compound & symmetry & experiment & functional & remark & calculated band gap [eV] \\
\hline
tetragonal sodium niobium fluoride Na$_{2}$NbF$_{6}$ & P4$_{2}$/mnm & - & r²SCAN & - & 0.88 \\
half-Heusler ThNiSn & - & - & HSE06 & - & 0.57 \\
orthorhombic AsCl$_{5}$ (arsenic(V) chloride) & Pmmn & - & HSE06 & - & 2.64 \\
hexagonal intermetallic RbSrBi & P6$_{3}$/mmc & - & HSE06 & - & 0.30 \\
InGaIr2S6 & Fdd2 & - & r²SCAN & - & 1.09 \\
tetragonal intermetallic Ti$_{4}$MoAl$_{5}$ & P4/mmm & - & r²SCAN & - & 0.00 \\
orthorhombic MnTiO$_{2}$F$_{2}$ & Pmmm & - & r²SCAN+U & - & 1.30 \\
orthorhombic cesium calcium actinium telluride CsCaAcTe$_{3}$ & Cmcm & - & HSE06 & - & 2.60 \\
tetragonal strontium manganese bismuth oxide Sr$_{5}$MnBi$_{3}$O & P4/nmm & - & r²SCAN & - & 0.00 \\
monoclinic RbHgClF$_{2}$ & C2/m & - & HSE06 & - & 4.02 \\
monoclinic sodium thallium lead fluoride Na$_{3}$Tl$_{2}$Pb$_{2}$F$_{9}$ & C2/m & - & HSE06 & - & 4.22 \\
monoclinic Ga(OH)F$_{2}$ & C2/c & - & HSE06 & - & 5.91 \\
BeSiN2 & P3m1 & - & HSE06 & - & 4.19 \\
cubic europium palladium boride Eu$_{2}$Pd$_{6}$B & Fm$\bar{3}$m & - & r²SCAN & - & 0.00 \\
Nd2Ru2Al2B & I4/mmm & - & GGA-PBE & 4f levels left out & 0.00 \\
monoclinic barium lead bromide BaPbBr$_{4}$ & C2/c & - & HSE06 & - & 4.23 \\
hexagonal W$_{3}$Si$_{6}$C$_{6}$N$_{14}$ & P$\bar{6}$2m & - & HSE06 & - & 1.17 \\
ilmenite-type calcium metaplumbate & R$\bar{3}$ & - & HSE06 & - & 2.83 \\
orthorhombic indium aluminum phosphide InAlP$_{2}$ & Pmc2$_{1}$ & Al0.5In0.5P (alloy, F-43m): smallest direct gap 2.69 eV (film, 5 K) & HSEsol & - & 2.13 \\
Hg3S2F2 & I213 & - & HSE06 & - & 3.25 \\
cubic iron cobalt arsenide Fe$_{3}$Co$_{4}$As & Im$\bar{3}$m & - & GGA-PBE & - & 0.00 \\
rhombohedral lithium nickel iron oxide Li$_{3}$NiFe$_{3}$O$_{8}$ & R$\bar{3}$m & - & r²SCAN+U & - & 1.03 \\
orthorhombic cesium barium chloride CsBaCl$_{3}$ & Cmcm & - & r²SCAN+rVV10 & - & 5.62 \\
RbPtAuS2 & C2/m & - & HSE06 & - & 2.59 \\